Simulation summary

| Formula | Space group | lab value | Method | Lattice parameter a [Å] | Lattice parameter c [Å] |
|---|---|---|---|---|---|
| calcite-type GaBO3 | R-3c | a = 4.566, c = 14.176 Å (single crystal, 100 K, single-crystal X-ray diffraction) | BEEF-vdW | 4.638 | 14.479 |